Computed values

Within PET-OMAD-S (machine-learned potential), rock-salt AgBr [Fm-3m] (pressure: 2 GPa) (remark: without LO-TO splitting) is found to have a highest Γ-point phonon frequency of 102 cm-1. In the lab, AgBr (Fm-3m) at ambient pressure shows a highest zone-centre phonon of 79 cm⁻¹ (290 K, far-infrared reflection).
TaRuAgAl [I-4m2] was studied in PET-OMat-S (machine-learned potential) (remark: without LO-TO splitting), where its highest Γ-point phonon frequency equals 269 cm-1.
Within PBEsol, CuAl [P2/m] (remark: without LO-TO splitting) is found to have a highest Γ-point phonon frequency of 326 cm-1.
B2 TiRu (+3% (110) biaxial strain, out-of-plane dimension fixed) was studied in PBEsol (remark: without LO-TO splitting), where its highest Γ-point phonon frequency equals 205 cm-1.
CaF2-type NiSi2 (pressure: 2 GPa) was studied in PET-OMAD-S (machine-learned potential) (remark: without LO-TO splitting), where its highest Γ-point phonon frequency equals 324 cm-1.
Within r2SCAN, CaC2-type BaO2 (biaxially strained by -2.4% in the (001) plane) (remark: without LO-TO splitting) is found to have a highest Γ-point phonon frequency of 903 cm-1. In experiments on unstrained BaO2 (I4/mmm), the highest zone-centre phonon is 843 cm⁻¹ (powder, Raman).
Within PET-OMAD-S (machine-learned potential), Ba2CuO2I [R-3m] (remark: without LO-TO splitting) is found to have a highest Γ-point phonon frequency of 638 cm-1.
Within PBE+D3(BJ), CdCl2-type CdBr2 [R-3m] (pressure: 2 GPa) (remark: without LO-TO splitting) is found to have a highest Γ-point phonon frequency of 166 cm-1.
AgCuSn [F-43m] was studied in PET-OMat-S (machine-learned potential) (remark: without LO-TO splitting), where its highest Γ-point phonon frequency equals 172 cm-1.
TiNbTaAl5 [P4/mmm] was studied in PBEsol (remark: without LO-TO splitting), where its highest Γ-point phonon frequency equals 330 cm-1.
marcasite FeS2 [Pnnm] (at 5 GPa) was studied in PBEsol (remark: without LO-TO splitting), where its highest Γ-point phonon frequency equals 500 cm-1. Experiment gives FeS2 (Pnnm) at ambient pressure a highest zone-centre phonon of 455 cm⁻¹ (Raman scattering).
Within MACE-MPA-0 (machine-learned potential), rock-salt TiC (+3.38% [110]/[001] shear strain) (remark: without LO-TO splitting) is found to have a highest Γ-point phonon frequency of 461 cm-1.
Ca2N [R-3m] was studied in PBEsol (remark: without LO-TO splitting), where its highest Γ-point phonon frequency equals 408 cm-1.
Within MACE-MPA-0 (machine-learned potential), Ni3Cu3Sn2 [P-6m2] (remark: without LO-TO splitting) is found to have a highest Γ-point phonon frequency of 212 cm-1.
Within PET-OMAD-S (machine-learned potential), rutile MgF2 (pressure: 3 GPa) (remark: without LO-TO splitting) is found to have a highest Γ-point phonon frequency of 522 cm-1. In experiments on MgF2 (rutile, P42/mnm) at ambient pressure, the highest zone-centre phonon is 511.2 cm⁻¹ (single crystal, 300 K, Raman spectroscopy).
Within Vashishta (force field), ZB InP (uniaxial strain ∥ [111]: +2%, transverse dimensions constant) (remark: without LO-TO splitting) is found to have a highest Γ-point phonon frequency of 307 cm-1. In the lab, unstrained InP (zinc blende, F-43m) shows a highest zone-centre phonon of 305 cm⁻¹ (single crystal, 300 K, Raman scattering).
hcp Cd [P63/mmc] (-0.8% uniaxial strain along [0001]) was studied in PET-OMat-S (machine-learned potential) (remark: doubtful: it relaxed to a cell whose proportions differ from the given one's by over 8%; without LO-TO splitting), where its highest Γ-point phonon frequency equals 106 cm-1.
Within rev-vdW-DF2, Si2GeSn [Pmm2] (+2.25% biaxial strain in the (001) plane) (remark: without LO-TO splitting) is found to have a highest Γ-point phonon frequency of 408 cm-1.
TaW2N3 [P-6m2] was studied in PET-MAD-S 1.6 (machine-learned potential) (remark: without LO-TO splitting), where its highest Γ-point phonon frequency equals 454 cm-1.
Within PET-OMAD-S (machine-learned potential), Pt2CuAl [P4/mmm] (remark: without LO-TO splitting) is found to have a highest Γ-point phonon frequency of 260 cm-1.
zinc-blende AlP [F-43m] (-2% uniaxial strain along [001]) was studied in PBEsol (remark: without LO-TO splitting), where its highest Γ-point phonon frequency equals 438 cm-1. In experiments on unstrained AlP (zincblende, F-43m), the zone-centre TO phonon is 54.5 meV.
Hf4CN2 [I4/mmm] was studied in PET-MAD-S 1.6 (machine-learned potential) (remark: without LO-TO splitting), where its highest Γ-point phonon frequency equals 639 cm-1.
LiBiSe2 [R-3m] was studied in PET-OMAD-S (machine-learned potential) (remark: without LO-TO splitting), where its highest Γ-point phonon frequency equals 235 cm-1.
Within PET-OMAD-S (machine-learned potential), tetragonal KHF2 (remark: without LO-TO splitting) is found to have a highest Γ-point phonon frequency of 1630 cm-1. In experiments on it, the highest zone-centre phonon is 1450 cm⁻¹ (infrared absorption between 90 and 293 K).